First-principles data

In3Ni2 (space group Immm) / r²SCAN+rVV10 / ΔEf: 0.03 eV atom⁻¹; vs measured: In3Ni2 (P-3m1): formation enthalpy = -104 kJ/mol, or -0.215 eV per atom (at 298 K)
GaB4P5 (space group R3m) / TM / ΔEf: -0.23 eV atom⁻¹